Simulation summary

PBE gives ZrHf3O8 (C2/m) (at 6 GPa) an atomic volume of 12.5 A^3/atom. MACE-MPA-0 (machine-learned potential) predicts that NbRu3Al2 (Cmmm) (+2.4% uniaxial strain along [001]) has an atomic volume of 14.7 A^3/atom. Measurements on Si2N2O (Cmc21) find a volume of 11.81 Å³/atom (diffraction). PBEsol predicts that sinoite (Si2N2O) has an atomic volume of 12.0 A^3/atom. PBEsol gives GaAl5Sb3As3 (Pm) (+0.5% uniaxial strain along [001]) an atomic volume of 26.0 A^3/atom. PBEsol gives ordered GaAs0.25Sb0.75 (Cm) (at 1.5 GPa) an atomic volume of 26.5 A^3/atom. PBEsol gives Cd5HgS6 (P3m1) an atomic volume of 24.9 A^3/atom. PET-OMat-S (machine-learned potential) predicts that ordered Sc0.8In0.2N (Immm) (-0.8% biaxial strain in the (010) plane) has an atomic volume of 11.7 A^3/atom. r2SCAN predicts that SnPb2SiGe4 (Amm2) has an atomic volume of 28.2 A^3/atom. PET-MAD-S 1.6 (machine-learned potential) gives Ba2PbZr3O9 (P4/mmm) (at 10 GPa) an atomic volume of 13.9 A^3/atom. PBEsol gives ordered Si0.5Ge0.5 (P3m1) (at 2 GPa) an atomic volume of 20.9 A^3/atom. PBE predicts that NaLaTi2O6 (I-42m) (-2.4% biaxial strain in the (100) plane) has an atomic volume of 11.4 A^3/atom. PBEsol predicts that FePtNi6 (P4/mmm) (+1.5% biaxial strain in the (001) plane) has an atomic volume of 11.3 A^3/atom. When AlSb (F-43m) is measured, the volume is 28.86 Å³/atom (diffraction). SevenNet-0 (machine-learned potential) gives wurtzite AlSb (P63mc) an atomic volume of 30.3 A^3/atom. PBE predicts that Zr4Al2CO (P-3m1) has an atomic volume of 16.9 A^3/atom. PBE predicts that Li2FeP2Se6 (P312) has an atomic volume of 22.5 A^3/atom. vdW-DF-C09 predicts that Li6NbAsO8 (P2) (+3% uniaxial strain along [010]) has an atomic volume of 9.2 A^3/atom.